Simulation summary

crystal & symmetry & case & experiment & theory & computed E$_{gap}$ [eV] \\
\hline
In$_{4}$P$_{3}$Sb & Pmm2 & - & - & MGGAC & 0.97 \\
PbHgSSe & P3m1 & - & - & GLLB-SC & 1.59 \\
BeS (beryllium sulfide) & P4$_{2}$/mnm & +1% uniaxial strain along [001], other dimensions held & unstrained BeS (F-43m): band gap = 5.5 eV & TASK & 4.59 \\
Ru2Ge & Fm-3m & - & - & HSEsol & 0.00 \\
MgZnS$_{2}$ (magnesium zinc sulfide) & Pmc2$_{1}$ & - & - & DFT-HSE06 & 3.86 \\
Ta$_{2}$W$_{3}$N$_{5}$ (tantalum tungsten nitride) & P$\bar{6}$m2 & - & - & r2SCAN+D3(BJ)-ATM & 0.00 \\
BiPO$_{4}$ & Cmcm & - & BiPO4 (phase not stated): optical gap = 4.2 eV (Tauc-type extrapolation, hydrothermal powder, UV-Vis diffuse reflectance) & GW (G₀W₀@PBEsol) & 5.27 \\
K$_{2}$ThCu$_{2}$S$_{4}$ (potassium thorium copper sulfide) & C2/m & - & optical gap = 2.17 eV (at an unstated temperature, by optical spectroscopy) & CAM-B3LYP+SOC & 4.81 \\
CaGe (calcium germanide) & Cmcm & +1.5% biaxial strain in the (001) plane & - & DFT-HSE06 & 0.00 \\
MgPb$_{2}$SnSe$_{4}$ (magnesium lead tin selenide) & P2/m & - & - & LC-ωPBE & 3.76 \\
AgSbAsF$_{12}$ & P1 & - & - & BEEF-vdW & 0.00 \\
LiGaS$_{2}$ (lithium gallium sulfide) & I$\bar{4}$2d & - & LiGaS2 (Pna21): band gap = 3.93 eV (300 K, optical absorption) & HISS & 4.77 \\